DFT results

Crystal; Symmetry; Case; Theory; Result; observed
Nb₃YO₉; P2₁, No. 4; -; HSE06; "calculated smallest valence-to-conduction band separation at the same k-point 4.66 eV; calculated E_gap with SO coupling 4.48 eV"; -
NiZrSc; P4/mbm, No. 127; -; r2SCAN; "mass density 5.77 g/cc; formation energy with respect to competing phases 99 meV per atom; cohesive energy per atom 5.05 eV atom⁻¹; density of states at the Fermi level 1.11 per eV per atom"; -
In32BiP31; P-43m; -; r²SCAN+rVV10; formation enthalpy -0.3 eV atom⁻¹; -
AsS₃; I2₁3, No. 199; -; r²SCAN+rVV10; formation enthalpy -0.1 eV atom⁻¹; -
RhCu7Al6; R3m; -; r2SCAN; calculated bandgap 0.0 eV; -
lutetium disilicate; P4₃2₁2, No. 96; interstitial F atom (Fᵢ); the study of a defect (r²SCAN, against HSE06's band edges); "defect formation energy at mid-gap under the most favorable growth conditions 1.43 eV; fluorine interstitial defect formation energy relative to the pure element, with the Fermi level at midgap -1.62 eV"; -
gallium(II) oxide; Pbca, No. 61; -; r2SCAN; V/N 14 Å³/atom; -
Ca2Hg3CdO6; P-3m1; -; r2SCAN; formation enthalpy -1.6 eV atom⁻¹; -
Ba₃NTe; Cmcm, No. 63; -; PBEsol; formation enthalpy -1.0 eV atom⁻¹; -
La4Mg3MnBi4; P-42m; -; r²SCAN+rVV10; "mass density 7.30 g/cc; formation energy with respect to competing phases 247 meV per atom; cohesive energy per atom 3.62 eV atom⁻¹; density of states at the Fermi level 0.38 per eV per atom"; -
Sr₄AsI₅; P2/m, No. 10; -; vdW-DF-cx; "mass density 4.33 g/cc; formation energy with respect to competing phases 47 meV per atom"; -
PdBa₂GeO₆; Fm3̄m, No. 225; (100)-oriented surface; r²SCAN+rVV10; surface formation energy 1.1 J m⁻²; -
Nb2Ag2Hg7Pb5S4; P3m1; -; r2SCAN; V/N 24 Å³/atom; -
AlHfMn₂; Fm3̄m, No. 225; elements: metals; r2SCAN; formation energy of the most stable exchange antisite pair 0.28 eV; -
GaZr₃; Pmma, No. 51; (100)-oriented surface; r2SCAN; surface formation energy 1.7 J m⁻²; -
Re3B; Cmcm; -; r2SCAN; V/N 12 Å³/atom; volume = 12.21 Å³/atom (diffraction)
Sn₃NiY; Cmmm, No. 65; (100)-oriented surface, non-spin-polarized; r2SCAN; work function 4.3 eV; -
TaInAl2; I4/mmm; -; r2SCAN; "G 86 GPa; elastic modulus 213 GPa"; -
BeMgS₂; I4̄2d, No. 122; -; r2SCAN; bulk modulus B 76 GPa; -
AlNbSb; P4/nmm, No. 129; -; r²SCAN+rVV10; formation enthalpy -0.3 eV atom⁻¹; -
Lu₂Si₃O₃N₄; P4̄2₁m, No. 113; -; HSE06; calculated bandgap 3.9 eV; -
PtLa₆I₁₀; P1̄, No. 2; -; r²SCAN+rVV10; V/N 40 Å³/atom; -
Mn₂BaAsN; Cmcm, No. 63; -; r2SCAN; "mass density 5.93 g/cc; formation energy with respect to competing phases 90 meV per atom; cohesive energy per atom 4.03 eV atom⁻¹"; -
Zr₅C₃S₂; R3̄m, No. 166; -; r2SCAN; "mass density 6.14 g/cc; formation energy with respect to competing phases 0 meV per atom; cohesive energy per atom 7.17 eV atom⁻¹; density of states at the Fermi level 0.16 per eV per atom"; -
NpCuCsSe₂S; Cmcm, No. 63; -; r2SCAN; formation enthalpy -1.5 eV atom⁻¹; -
Ba2CdHfO5; Pmm2; -; r2SCAN; "mass density 7.19 g/cc; formation energy with respect to competing phases 64 meV per atom; cohesive energy per atom 5.74 eV atom⁻¹"; -
Ti2WB7; R-3m; -; r2SCAN; formation enthalpy -0.8 eV atom⁻¹; -
Pd₄B; Fdd2, No. 43; -; r2SCAN; V/N 14 Å³/atom; -
Co₆Gd₂Ba₂B₆Br; I4/mmm, No. 139; -; r2SCAN; "surface energy weighted by Wulff facet area fractions 0.67 J m⁻²; percentage area of the main crystallographic form in the equilibrium habit 71 %; ECS flatness 5.22; degree of elongation of the equilibrium particle shape 1; sphericity (Wulff construction) 0.61; ΔEf (5 nm particle) -0.440 eV atom⁻¹"; -
Mo₆RaO₁₂; I4/m, No. 87; -; HSE06; formation enthalpy -2.0 eV atom⁻¹; -
PaYO₄; Fd3̄m, No. 227; -; r2SCAN; net magnetization 0.0 μB/atom; -
SnGe2; P-3m1; (10-14) surface; r2SCAN; work function 4.6 eV; -